First-principles data

## TaTiS2Se2 [#156]
LDA results
density of states within about 0.2 eV of the Fermi energy: 0.593 states/eV per atom

## GeSi5 [#44], at 2 GPa
HSE06@PBE results
computed bandgap energy: 1.1 eV

## intermetallic Nb3W3Zn4 [#38], -3.6% biaxial strain in the (010) plane, other dimensions held
PET-OMat-S (machine-learned potential) results
strain energy per atom: 61.84 meV/atom
mean in-plane normal stress in the tension-positive convention: -18.98 GPa

## BiAlO3 [R3c], at 5 GPa
PBEsol results
V/N: 11 A^3/atom

## CsCl-type LaHg [#221], +3% biaxial strain in the (001) plane, other dimensions held
PBEsol results
remark: without LO-TO splitting
top zone-centre optical mode: 66 1/cm

## SnReS2Se2 [#156]
PBE+D3(BJ) results
heat of formation: -0.1 eV/atom

## barium zirconium titanium oxide Ba3ZrTi2O9 [#99], +0.75% biaxial strain in the (001) plane
PET-OMAD-S (machine-learned potential) results
V/N: 13 A^3/atom

## Rb4STe [#166]
r2SCAN results
cell length a: 5.778 Å
lattice constant c: 28.30 Å
theoretical density: 3.054 g/cc
average distance from each atom to its closest neighbor: 3.433 Å

## MgSiO3 [#155]
HSE06@PBE results
computed smallest valence-to-conduction band gap at the same k-point: 6.987 eV
experiment: MgSiO3 (enstatite, Pbca): band gap 8.8 eV (300 K, normal-incidence specular reflectance)

## hcp Os
MS2 results
computed bandgap energy: 0.0 eV
experiment: band gap 0 eV (a metal, no gap)

## lutetium copper indium oxide LuCu2InO4 [#164]
PBE results
C33: 296.2 GPa
C44: 17.25 GPa
Poisson's ratio νH in the Hill approximation: 0.361
polycrystalline longitudinal sound velocity: 4.974 km/s
transverse sound velocity vt of the polycrystalline aggregate: 2.319 km/s
elastic-constant Debye temperature TD: 318.1 K

## K4Cl3Br [#166]
r2SCAN results
remark: without LO-TO splitting
top zone-centre optical mode: 192 1/cm

## magnesium aluminum hydride MgAl2H8, freestanding sheet, +1.5% biaxial strain in its plane
r2SCAN results
me*: 0.40 m_0

## V4CN3 [#221], -3.6% uniaxial strain along [001]
PBEsol results
V/N: 8 A^3/atom

## chromium boride CrB [#62]
PBE results
remark: doubtful: it includes the strain energy of another functional's geometry
heat of formation: -0.5 eV/atom
experiment: CrB (orthorhombic, Cmcm): formation enthalpy -75.4 kJ/mol

## hafnium nitride HfN [#194], -1.6% uniaxial strain along [0001]
r2SCAN results
V/N: 11 A^3/atom
experiment: unstrained HfN (Fm-3m): volume 11.53 Å³/atom (diffraction)

## TiReS2Se2 [#187], -0.75% biaxial strain in the (0001) plane
PBE+D3(BJ) results
ε⊥ (normal to the (0001) plane): 0.205 %

## intermetallic Fe2CoAu [#123]
SevenNet-l3i5 (machine-learned potential) results
remark: doubtful: it relaxed to a cell whose proportions differ from the given one's by over 8%
min. optical phonon freq. at Γ (imag. as negative): 108.5 1/cm

## NaGe3P3 [#26]
PBE results
heat of formation: -0.2 eV/atom

## ZrGeO4 [#115]
PBE results
V/N: 11 A^3/atom
experiment: ZrGeO4 (I41/a): volume 10.41 Å³/atom (diffraction)

## yttrium indium gallium phosphide Y2In3GaP6 [#25], at 4 GPa
LDA results
V/N: 19 A^3/atom

## K2FBr [#38], at 8 GPa
PBEsol results
theoretical density: 3.374 g/cc
average distance from each atom to its closest neighbor: 2.549 Å
average distance from the K site to the atoms in its nearest-neighbour shell: 2.971 Å

## cadmium mercury sulfide CdHg5S6 [#6], -1.5% biaxial strain in the (001) plane
PBE results
strain energy per atom: 3.318 meV/atom
mean in-plane normal stress in the tension-positive convention: -1.329 GPa

## SnS, sheet, +3.2% uniaxial strain along a shortest lattice vector
PBEsol results
min. optical phonon freq. at Γ (imag. as negative): -59.79 1/cm